DFT results

* hawleyite (cadmium sulfide): HSE06 theoretical max. energy gap near E<sub>F</sub> 2.157 eV, theoretical energy separation between the highest filled and lowest empty states 2.157 eV; vs observed: band gap = 2.42 eV (sphalerite, 298 K)
* AgNb3O8 (space group Cm), S substituting for O (site 7 of 8), 4.17% S: HSE06 theoretical max. energy gap near E<sub>F</sub> 3.168 eV, theoretical energy separation between the highest filled and lowest empty states 3.168 eV
* HfSSe (space group P1): HISS theoretical max. energy gap near E<sub>F</sub> 1.767 eV, theoretical energy separation between the highest filled and lowest empty states 1.767 eV
* LiZnPO4 (space group I-4), Ge substituting for P, 1 in 5: r2SCAN theoretical max. energy gap near E<sub>F</sub> 4.439 eV, theoretical energy separation between the highest filled and lowest empty states 0.000 eV
* CsMgH<sub>3</sub> (space group R-3m), substitutional Na on the Mg site (site 1 of 2), x_Na = 8.33%: PBEsol+D3(BJ) theoretical max. energy gap near E<sub>F</sub> 2.389 eV, theoretical energy separation between the highest filled and lowest empty states 0.000 eV
* Ga<sub>6</sub>TeSe<sub>2</sub>S<sub>3</sub> (space group P3m1), substitutional Si on the Ga site (site 5 of 6), x_Si = 5.56%: r²SCAN0 theoretical max. energy gap near E<sub>F</sub> 1.655 eV, theoretical energy separation between the highest filled and lowest empty states 0.000 eV
* Ag2ZnSiO4 (space group Pc), Nb substituting for Si, 1 in 4: LDA theoretical max. energy gap near E<sub>F</sub> 0.463 eV, theoretical energy separation between the highest filled and lowest empty states 0.000 eV
* double perovskite LiLa<sub>2</sub>MoO<sub>6</sub>, neutral Mo vacancy, 40-atom supercell: HSE03 (remark: doubtful) theoretical max. energy gap near E<sub>F</sub> 1.485 eV
* LaCuSe<sub>2</sub> (space group P2<sub>1</sub>/c), substitutional P on the Se site (5-fold site), x_P = 12.5%: PBEsol theoretical max. energy gap near E<sub>F</sub> 0.644 eV, theoretical energy separation between the highest filled and lowest empty states 0.000 eV
* ZrGe<sub>2</sub>Si<sub>3</sub>N<sub>8</sub> (space group Cc): GW (G0W0@PBEsol) theoretical max. energy gap near E<sub>F</sub> 4.519 eV, theoretical energy separation between the highest filled and lowest empty states 4.519 eV
* B<sub>4</sub>P<sub>3</sub>Sb (space group Amm2): HSE06 theoretical max. energy gap near E<sub>F</sub> 1.064 eV, theoretical energy separation between the highest filled and lowest empty states 1.064 eV
* Rb<sub>3</sub>KCu<sub>2</sub>P<sub>2</sub> (space group Pm): PBEsol theoretical max. energy gap near E<sub>F</sub> 1.043 eV, theoretical energy separation between the highest filled and lowest empty states 1.043 eV
* InTe, sheet: HISS theoretical max. energy gap near E<sub>F</sub> 2.326 eV, theoretical energy separation between the highest filled and lowest empty states 2.326 eV
* SrZn<sub>2</sub>P<sub>2</sub> (space group P-3m1), neutral Zn interstitial, 30-atom supercell: HSE06 theoretical max. energy gap near E<sub>F</sub> 0.367 eV, theoretical energy separation between the highest filled and lowest empty states 0.000 eV; vs observed: undoped SrZn2P2 (P-3m1): band gap = 1.7 eV (powder, diffuse reflectance)
* HgZn<sub>2</sub>S<sub>2</sub>Se (space group P3m1), neutral Zn-on-Hg antisite (next to 1 S and 3 Se), 36-atom supercell: r2SCAN theoretical max. energy gap near E<sub>F</sub> 0.551 eV, theoretical energy separation between the highest filled and lowest empty states 0.551 eV
* CsBaIrH<sub>6</sub> (space group F-43m), substitutional Sn on the Ir site, 1-in-8 replacement: DD-RSH-CAM theoretical max. energy gap near E<sub>F</sub> 4.061 eV, theoretical energy separation between the highest filled and lowest empty states 1.421 eV, total spin moment per cell 1 Bohr magnetons, highest spin moment of any atom 0.022 Bohr magnetons